Calculated properties

HSE06 hybrid DFT predicts that a neutral Se-on-Te antisite in Pb2SeTe (P-1, triclinic) (calculated in a cell of 32 atoms) has a theoretical widest DOS gap near the Fermi level E_F of 0.873 eV and a theoretical gap between the highest occupied and lowest unoccupied levels of 0.873 eV. In the lab, undoped PbSe0.5Te0.5 (alloy, Fm-3m) shows a band gap of 0.3 eV (300 K, optical gap).
GGA-PBEsol gives an Ag3O4(010) slab (P2_1/c, monoclinic) (4.6-Å-thick slab) an electron work function of 6.35 eV.
PET-OMat-S+D3(BJ) (machine-learned potential) predicts that In3P2Sb (P3m1, trigonal) has a heat of formation of -0.09 eV atom⁻¹.
PET-OMat-S (machine-learned potential) predicts that Zn substituting for Si (next to 2 Ge, 3 Mo, 3 Si and 2 W) in MoW2Ge2Si4 (Cm, monoclinic) (1/12 substitution) has a ΔE_sub of 1.00 eV.
GGA-PBEsol gives a neutral O vacancy (site 1 of 3) in TiSi3O8 (Cmmm) (24-atom cell, from the pure elements) an E_form of 5.84 eV.
HSE06@PBE gives a K2NiF4-type PbBa2O4(001) slab (13.3-Å-thick slab) an electron affinity of 2.35 eV.
SevenNet-0 (machine-learned potential) predicts that SnSiO4 (P2_1, monoclinic) has a heat of formation of -2.09 eV atom⁻¹.
GGA-PBEsol gives an AlRhTh(10-10) slab (P-62m, hexagonal) (12.3-Å-thick slab) an electron work function of 2.99 eV.
GGA-PBE gives NbTaLi2O6 (R3, rhombohedral) an excess enthalpy over a mechanical mixture of R3c LiNbO3 and R3c LiTaO3 of 2.068 meV/atom.
GGA-PBEsol gives the (110) surface of B2 KCl (Pm-3m) (8.1 Å film) a theoretical direct band gap of 4.127 eV. Experiment gives bulk KCl (rock-salt, Fm-3m) a band gap of 8.5 eV (approximate).
GGA-PBEsol gives a neutral missing O atom (site 2 of 2) in AlGaIn2O6 (R3, rhombohedral) (40-atom supercell, elemental reference states) an E_form of 4.62 eV.
SevenNet-0+D3(BJ) (machine-learned potential) gives a Nb2O5(010) slab (Pmmn, orthorhombic) (12.9-Å-thick slab) a surface energy per unit area of 0.83 J/m².
GGA-PBEsol gives a (110) thin film of RhMn (thickness ≈ 8 Å, Re substituted for the outermost Mn) an electron work function of 5.23 eV.
r2SCAN+rVV10 predicts that GeSiC2 (P-6m2, hexagonal) has a theoretical widest DOS gap near the Fermi level E_F of 1.779 eV and a theoretical gap between the highest occupied and lowest unoccupied levels of 1.779 eV.
GGA-PBE gives NiVSi (F-43m, cubic) a net magnetic moment μ of 0.31 μ_B/atom.
PW91 gives Sb substituting for W in MoWS2Te2 (P-6m2, hexagonal) (1/4 substitution) a theoretical gap between the highest occupied and lowest unoccupied levels of 0.000 eV.
HSEsol gives a marcasite-type RuSb2(010) slab (16.7-Å-thick slab) (remark: doubtful: the step to a band edge, which was taken from another method's bands, may not hold here) a theoretical direct band gap of 0.727 eV. In experiments on bulk RuSb2 (orthorhombic marcasite-type, Pnnm), the smallest direct gap is 0.79 eV (single crystal, along c, infrared reflectivity).
GGA-PBE gives the (111) surface of LaB6 (Pm-3m) (7.2 Å film) (remark: doubtful: it includes the strain energy of another functional's geometry) a surface energy per unit area of 1.59 J/m².
GGA-PBE gives a CsCl-type AgLi(110) slab (9.0-Å-thick slab) an electron work function of 3.47 eV.
r2SCAN meta-GGA gives As substituting for Se (site 3 of 4) in a sheet of CrTa3Se8 (1/24 substitution) an electron work function of 4.88 eV.
revPBE predicts that the (100) surface of PdAg3 (I4/mmm) (4.1 Å film) has an electron work function of 4.43 eV.
r2SCAN meta-GGA predicts that NbTaC2 (C2/m, monoclinic) has a heat of formation of -0.72 eV atom⁻¹.
r2SCAN meta-GGA gives VTi2HfO8 (P-1, triclinic) a highest spin moment of any atom of 0.966 Bohr magnetons.
PBE0@PBE gives a LuLaO3(11-20) slab (P3m1, trigonal) (7.5-Å-thick slab) a theoretical direct band gap of 5.373 eV. In the lab, LuLaO3 (Pnma) shows an optical gap of 5.6 eV (at an unstated temperature, on a single crystal).
SevenNet-l3i5 (machine-learned potential) predicts that a Zn2EuPAs(11-20) slab (P3m1, trigonal) (6.1-Å-thick slab) has a surface energy per unit area of 0.61 J/m².
DFT-LDA predicts that a zincblende InN(110) slab (10.6-Å-thick slab) has an electron affinity of 4.98 eV. When InN (P63mc) is measured, the electron affinity is 5.7 eV.
GGA-PBEsol gives the (100) surface of beta-Ga2O3 (C2/m) (17.9 Å film) an ionization energy of 7.07 eV.
PET-OMAD-S (machine-learned potential) predicts that Si3GeSn2 (Imm2) has a mean atomic volume of 24.9 A^3/atom.
GGA-PBE gives vanadium substituting for Ti in SnTiSe4 (P3m1, trigonal) (1/4 substitution) (remark: doubtful: the moment doesn't fit the electron count, so bands are partly filled on this k-mesh) a total magnetization of the cell of 1.159 Bohr magnetons and a highest spin moment of any atom of 1.750 Bohr magnetons.
GGA-PBEsol gives a CuAgS(100) slab (Cmcm, orthorhombic) (3.9-Å-thick slab) a nearest-neighbor distance averaged over all atoms of 2.223 Å, an extent of the slab's atomic coordinates along the surface normal of 3.040 Å and a minimum distance between any two atoms of 2.156 Å.
PBE0@PBE gives an InNaTe2(101) slab (I4/mcm, tetragonal) (5.4-Å-thick slab) a theoretical direct band gap of 2.804 eV.
DFT-LDA predicts that a GeSc2SeTe3(010) slab (Imm2, orthorhombic) (14.5-Å-thick slab) (remark: doubtful: it includes the strain energy of another functional's geometry) has a surface energy per unit area of 0.44 J/m².